DFT results

Task: estimate the rVV10 result for iodine on the tellurium site (I_{Te}) (site 3 of 3) in Zr4S2Se3Te3 in P3m1, No. 156 (site fraction 1/9).
Answer: lattice parameter a 3.778 angstrom, unit-cell edge length c 26.57 angstrom, average distance from the dopant site to its 3 nearest neighbors 3.020 angstrom and relative change in mean atomic volume 0.353 %

Task: estimate the GGA-PBEsol result for iron on the chromium site (Fe_{Cr}) in TiCrC2 in R-3m, No. 166 (site fraction 1/7).
Answer: lattice parameter a 2.941 angstrom, unit-cell edge length c 14.31 angstrom, average distance from the dopant site to its 6 nearest neighbors 2.025 angstrom and relative change in mean atomic volume -0.012 %

Task: estimate the GGA-PBEsol result for BP in Imm2, No. 44 ((110) biaxial strain, ε∥ = -1.2%).
Answer: lattice parameter a 3.159 angstrom, lattice parameter b 3.208 angstrom and unit-cell edge length c 4.467 angstrom

Q: What does GGA-PBEsol give for Hf substituting for Ta in TaNbO5 in Pmc21 (1 in 4)?
A: The lattice parameter a is 3.633 angstrom, the lattice parameter b is 11.95 angstrom, the unit-cell edge length c is 5.861 angstrom, the average distance from the dopant site to its 5 nearest neighbors is 2.005 angstrom and the relative change in mean atomic volume is 5.095 %.

Q: What does r²SCAN give for SnSi2 in Cm?
A: The lattice parameter a is 17.93 angstrom, the lattice parameter b is 4.112 angstrom, the unit-cell edge length c is 8.235 angstrom and the conventional unit cell angle β is 103.3 °.

Q: What does r²SCAN give for fluorite-type AuGa2?
A: The lattice parameter a is 6.104 angstrom.
Measurements on it find a = 6.06 Å (C1 (fluorite or antifluorite type)).

Q: What does GGA-PBEsol give for orthorhombic LaScO3?
A: The lattice parameter a is 5.773 angstrom, the lattice parameter b is 8.047 angstrom and the unit-cell edge length c is 5.642 angstrom.
When LaScO3 (Pnma) is measured, a = 5.794, b = 8.095, c = 5.678 Å (295 K, on the paper's own axes).

Q: What does GGA-PBEsol give for selenium on the tellurium site (Se_{Te}) (next to 4 Zn) in MgZn2Te3 in P3m1, No. 156 (site fraction 1/12)?
A: The lattice parameter a is 4.337 angstrom, the unit-cell edge length c is 10.74 angstrom, the average distance from the dopant site to its 4 nearest neighbors is 2.510 angstrom and the relative change in mean atomic volume is -1.698 %.

Task: estimate the PBE+D3(BJ) result for V substituting for Mo in TaMoS4 in P-6m2 (1 in 4).
Answer: lattice parameter a 3.234 angstrom, unit-cell edge length c 11.93 angstrom, average distance from the dopant site to its 6 nearest neighbors 2.369 angstrom and relative change in mean atomic volume -0.229 %

Q: What does GGA-PBE give for LiNaClBr in R3m, No. 160 ((0001) biaxial strain, ε∥ = -1.5%)?
A: The lattice parameter a is 3.893 angstrom and the unit-cell edge length c is 19.75 angstrom.

Q: What does GGA-PBE give for HfZrN2 in P-1?
A: The lattice parameter a is 3.230 angstrom, the lattice parameter b is 5.592 angstrom and the unit-cell edge length c is 5.613 angstrom.

Q: What does PBE+D3(BJ) give for BiCl4 in Cmmm, No. 65?
A: The lattice parameter a is 7.674 angstrom, the lattice parameter b is 9.419 angstrom, the unit-cell edge length c is 3.992 angstrom, the volumetric mass density is 4.038 g cm⁻³, the average nearest-neighbor distance is 2.620 angstrom and the mean Bi–neighbor distance (6 nearest neighbors) is 2.669 angstrom.

Task: estimate the GGA-PBEsol result for MgAl2O4 spinel in Fd-3m.
Answer: lattice parameter a 8.111 angstrom, volumetric mass density 3.542 g cm⁻³, average nearest-neighbor distance 1.928 angstrom and mean Mg–neighbor distance (4 nearest neighbors) 1.945 angstrom
In experiments on MgAl2O4 (Fd-3m), a = 8.08 Å (spinel, 299 K, X-ray diffraction) and the density is 3.55 g/cm³ (spinel).

Task: estimate the PBE+D3(BJ) result for IrTe2 in P-3m1, No. 164.
Answer: lattice parameter a 3.940 angstrom and unit-cell edge length c 5.295 angstrom
Measurements on it find a = 3.932, c = 5.397 Å (trigonal 1T (CdI2-type), single crystal, 300 K, powder XRD).

Task: estimate the GGA-PBEsol result for lead on the tin site (Pb_{Sn}) in SnTe in Immm, No. 71 ((110)-oriented, in-plane biaxial strain of -2%, 1 of 16 sites doped).
Answer: lattice parameter a 4.349 angstrom, lattice parameter b 4.526 angstrom, unit-cell edge length c 6.150 angstrom, average distance from the dopant site to its 6 nearest neighbors 3.154 angstrom and relative change in mean atomic volume 0.267 %

Q: What does GGA-PBEsol give for SiS2 in Pa-3?
A: The lattice parameter a is 5.691 angstrom, the volumetric mass density is 3.322 g cm⁻³, the average nearest-neighbor distance is 2.328 angstrom and the minimum nearest-neighbour distance is 2.328 angstrom.
In the lab, SiS2 (Ibam) shows a density of 2020 kg/m³ (298 K).

Q: What does GGA-PBEsol give for AgO in P42/mmc, No. 131?
A: The lattice parameter a is 3.227 angstrom, the unit-cell edge length c is 5.477 angstrom, the volumetric mass density is 7.214 g cm⁻³, the average nearest-neighbor distance is 2.116 angstrom and the minimum nearest-neighbour distance is 2.116 angstrom.
When AgO (P21/c) is measured, the density is 7.4 g/cm³ (pycnometer).

Q: What does r²SCAN give for MgCdZn2S4 in P3m1, No. 156?
A: The lattice parameter a is 3.936 angstrom and the unit-cell edge length c is 12.96 angstrom.

Task: estimate the rVV10 result for WCrO6 in Pm, No. 6 (remark: doubtful).
Answer: lattice parameter a 3.928 angstrom, lattice parameter b 3.614 angstrom, unit-cell edge length c 7.133 angstrom, volumetric mass density 5.592 g cm⁻³, average nearest-neighbor distance 1.728 angstrom and mean Cr–neighbor distance (5 nearest neighbors) 1.864 angstrom

Q: What does GGA-PBEsol give for lanthanum on the calcium site (La_{Ca}) in CaIn2Si2 in P4mm, No. 99 (16.7% La doping)?
A: The lattice parameter a is 4.384 angstrom, the unit-cell edge length c is 7.099 angstrom, the average distance from the dopant site to its 9 nearest neighbors is 3.247 angstrom and the relative change in mean atomic volume is 0.478 %.

Task: estimate the GGA-PBEsol result for InAlAsSb in R3m.
Answer: lattice parameter a 4.299 angstrom and unit-cell edge length c 21.28 angstrom

Q: What does PBE+D3(BJ) give for antimony on the molybdenum site (Sb_{Mo}) in TaMoS2Se2 in P-6m2, No. 187 (-3% biaxial strain in the (0001) plane (indexed on the ordered cell), 1 in 4)?
A: The lattice parameter a is 3.186 angstrom, the unit-cell edge length c is 12.40 angstrom, the average distance from the dopant site to its 6 nearest neighbors is 2.523 angstrom and the relative change in mean atomic volume is -0.609 %.

Task: estimate the GGA-PBEsol result for O substituting for N in Al2GaBNP3 in Amm2 (1 in 4).
Answer: lattice parameter a 3.534 angstrom, lattice parameter b 7.066 angstrom, unit-cell edge length c 10.06 angstrom, average distance from the dopant site to its 4 nearest neighbors 2.129 angstrom and relative change in mean atomic volume 1.087 %

Task: estimate the GGA-PBEsol result for RuS2 in Pnnm, No. 58.
Answer: lattice parameter a 4.507 angstrom, lattice parameter b 5.600 angstrom, unit-cell edge length c 3.561 angstrom, volumetric mass density 6.103 g cm⁻³, average nearest-neighbor distance 2.266 angstrom and minimum nearest-neighbour distance 2.241 angstrom
Experiment gives RuS2 (pyrite, Pa-3) a density of 6.248 g/cm³ (298 K, X-ray diffraction).

Q: What does r²SCAN+D3(BJ) give for W2SSe3 in P3m1?
A: The lattice parameter a is 3.263 angstrom and the unit-cell edge length c is 12.90 angstrom.

Q: What does GGA-PBE give for GeSi3O8 in Cmmm?
A: The lattice parameter a is 6.047 angstrom, the lattice parameter b is 6.099 angstrom and the unit-cell edge length c is 5.500 angstrom.

Q: What does r²SCAN give for Ti3N2 in R-3c, No. 167?
A: The lattice parameter a is 5.180 angstrom and the unit-cell edge length c is 14.44 angstrom.

Q: What does r²SCAN give for Cu2Sb-type Mn2Sb (remark: not the ground state)?
A: The lattice parameter a is 4.038 angstrom and the unit-cell edge length c is 6.792 angstrom.
When Mn2Sb (P4/nmm) is measured, a = 4.08, c = 6.55 Å (C38).

Task: estimate the GGA-PBE result for ScGaN2 in R-3m, No. 166.
Answer: lattice parameter a 3.142 angstrom, unit-cell edge length c 14.95 angstrom, volumetric mass density 5.562 g cm⁻³, average nearest-neighbor distance 2.188 angstrom and mean Ga–neighbor distance (6 nearest neighbors) 2.176 angstrom

Task: estimate the PBE+D3(BJ) result for zinc on the gallium site (Zn_{Ga}) in hexagonal GaS ((0001)-oriented, in-plane biaxial strain of +0.8%, 1 of 16 sites doped).
Answer: lattice parameter a 3.617 angstrom, unit-cell edge length c 15.19 angstrom, average distance from the dopant site to its 4 nearest neighbors 2.349 angstrom and relative change in mean atomic volume -1.710 %

Task: estimate the GGA-PBE result for sulfur on the nitrogen site (S_{N}) (site 4 of 4) in HfTi2N3 in P2/m, No. 10 (site fraction 1/12).
Answer: lattice parameter a 5.408 angstrom, lattice parameter b 3.147 angstrom, unit-cell edge length c 7.669 angstrom, average distance from the dopant site to its 6 nearest neighbors 2.385 angstrom and relative change in mean atomic volume 4.590 %

Task: estimate the GGA-PBE result for SnSi3 in Fmm2, No. 42.
Answer: lattice parameter a 4.050 angstrom, lattice parameter b 9.706 angstrom, unit-cell edge length c 10.26 angstrom, volumetric mass density 3.343 g cm⁻³, average nearest-neighbor distance 2.432 angstrom and shortest distance between non-H atoms 2.385 angstrom